WC gives the (001) surface of titanium dioxide (TiO2) (Pnma, #62) (4.5 Å film) an ionization potential of 6.21 eV. When TiO2 (P42/mnm) is measured, the ionisation energy is 7.36 eV (single crystal, (001) face, photoelectron spectroscopy).
LDA predicts that the (11-20) surface of trigonal lithium niobate (7.6 Å film) has an ionization potential of 7.44 eV.